Calculations on β-arsenic(III) telluride (-1.6% (0001) biaxial strain) with rVV10 yield a theoretical smallest direct gap of 0.178 eV. In experiments on unstrained As2Te3 (monoclinic, C2/m), the band gap is 1.0 eV (0 K).

Calculations on Pb5S3Te2 in C2/m with DFT-PBEsol yield a theoretical smallest direct gap of 0.425 eV.

With DD-RSH-CAM, we obtain for trigonal K₃ClBr₂ in P-3m1 (at 0.5 gigapascals) a theoretical smallest direct gap of 8.035 eV.

With HSE06+D3, we obtain for monoclinic ZrS₂Br₂ in C2/m a theoretical smallest direct gap of 2.420 eV.

Calculations on cubic Ca₆ZrSe₈ in Fm-3m with PBEsol0 yield a theoretical smallest direct gap of 3.147 eV.

With HLE17, we obtain for Pb2Sn2CdTe5 in P3m1 a theoretical smallest direct gap of 1.217 eV.

Calculations on rhombohedral silicon phosphide in R-3m with HSE12s yield a theoretical smallest direct gap of 2.703 eV. Experimentally, SiP (Cmc21) has a band gap of 1.71 eV.

With WC, we obtain for B3 aluminum antimonide (+2.4% (110) biaxial strain) a theoretical smallest direct gap of 0.895 eV. In experiments on unstrained AlSb (zincblende, F-43m), the smallest direct gap is 2.22 eV (298 K, electroreflectance).

With mTASK, we obtain for rhombohedral Te₂Se in R3m (+2.4% (0001) biaxial strain) a theoretical smallest direct gap of 0.930 eV.

Calculations on tetragonal Zn₃SSe₂ in I-4m2 with DFT-HSE06 yield a theoretical smallest direct gap of 2.564 eV.

With DFT-HSE06, we obtain for orthorhombic K₂Au₂Se₃S in Amm2 a theoretical smallest direct gap of 2.097 eV and a hole mass (harmonic mean over directions) of 1.587 m_e.

With DFT-HSE06, we obtain for tetragonal ordered Mg₀.₈Zn₀.₂O in I4/mmm (at 3 gigapascals) a theoretical smallest direct gap of 5.646 eV.

Calculations on orthorhombic Hf₂ZrTiO₈ in Imm2 with AM05 yield a theoretical smallest direct gap of 2.597 eV.

Calculations on orthorhombic Ba₂MgS₃ in Immm with DFT-r2SCAN yield a theoretical smallest direct gap of 2.598 eV.

With DD-r2SCANH, we obtain for KMgBO3 in C2/c a theoretical smallest direct gap of 8.482 eV.

With PBEsol0, we obtain for B2Ga2Al3As7 in R3m a theoretical smallest direct gap of 1.704 eV.

Calculations on tetragonal ordered Cd₀.₄Zn₀.₆Te in I-4m2 with M05 yield a theoretical smallest direct gap of 2.572 eV. When Cd0.4Zn0.6Te (alloy, zincblende, F-43m) is measured, the optical gap is 1.7 eV (film, direct, thermally evaporated, annealed at 400 C in Ar, UV-VIS-NIR spectroscopy).

Calculations on orthorhombic Ca₃PI₃ in Pmm2 with TASK yield a theoretical smallest direct gap of 3.337 eV.

With DFT-HSE06, we obtain for monoclinic CdZn₃Se₂Te₂ in Pm (-2.4% (010) biaxial strain) a theoretical smallest direct gap of 1.520 eV, an energy relative to the unstrained cell of 9.573 meV/atom and a mean in-plane stress, positive in tension of -2.341 GPa.

With DD-r2SCANH, we obtain for rhombohedral ZrSi₅C₆ in R3 (at the lattice parameters of TiSi₅C₆) a theoretical smallest direct gap of 2.891 eV.

With DFT-HSE06, we obtain for Cd3Se2Te in Imm2 a theoretical smallest direct gap of 1.304 eV.

Calculations on RbLaTl2Br6 in R3 with DFT-HSE06 yield a theoretical smallest direct gap of 4.910 eV.

With mTASK, we obtain for cubic ZrAuAl in F-43m (-1% (001) biaxial strain) a theoretical smallest direct gap of 0.963 eV.

Calculations on monoclinic ordered Ge₀.₁₂₅Si₀.₈₇₅ in Cm with evGW0@r2SCAN yield a theoretical smallest direct gap of 1.501 eV.